{"compound": "InGa2N3", "space_group": "P3m1", "system": "+2.4% (0001) biaxial strain", "experimental value": "InGa2N3 (alloy, P63mc): electron mobility = 65 cm²/(V s) (film, doped, 300 nm, 1.7e+19 carriers per cm³, along c, 295 K, Hall mobility, mid-infrared optical Hall effect)", "method": "PBEsol on HSE06 bands+SOC", "isotropic average of the electron mobility at room temperature [cm2/V·s]": 2502, "mean electron mobility in the plane of strain at room temperature [cm2/V·s]": 2494, "out-of-plane electron mobility at room temperature under in-plane strain [cm2/V·s]": 2517, "Tr(μ_h)/3 at room temperature [cm2/V·s]": 54.01, "mean in-plane hole mobility at room temperature (plane of strain) [cm2/V·s]": 71.93, "μ_h (300 K, perpendicular to the strained plane) [cm2/V·s]": 18.17}
{"compound": "InGaB2N4", "space_group": "Amm2", "system": "+2.4% uniaxial strain along [010]", "method": "GGA-PBEsol", "remark": "without LO-TO splitting", "highest-frequency Γ mode without LO–TO splitting [1/cm]": 916}
{"compound": "PbTe", "space_group": "P63/mmc", "system": "-2.4% (11-20) biaxial strain", "experimental value": "unstrained PbTe (Fm-3m): highest zone-centre phonon = 31.7 cm⁻¹ (a transverse optical mode, at 300 K)", "method": "r²SCAN", "remark": "without LO-TO splitting", "highest-frequency Γ mode without LO–TO splitting [1/cm]": 111}
{"compound": "SrLaAg2As2", "space_group": "P-3m1", "method": "HSE", "calculated bandgap energy [eV]": 0.0}
{"compound": "Sc2InAlN4", "space_group": "Pm", "system": "under uniaxial strain of +1% in the [010] direction", "method": "MACE-MPA-0 (machine-learned potential)", "E_strained − E_unstrained [meV atom⁻¹]": 0.566, "σ (uniaxial, tension positive) [GPa]": 1.324}
{"compound": "Zn3CdSTe3", "space_group": "Cm", "method": "Stillinger-Weber (force field)", "cell volume per atom [A^3/atom]": 27}
{"compound": "ordered YP0.5Sb0.5", "space_group": "P4/mmm", "method": "MACE-MPA-0 (machine-learned potential)", "remark": "without LO-TO splitting", "highest-frequency Γ mode without LO–TO splitting [1/cm]": 208}
{"compound": "HfAuIn", "space_group": "F-43m", "method": "TM", "remark": "doubtful: the gap is so narrow that the bands may be inverted", "harmonic mean of the directional hole effective masses [m0]": 0.706}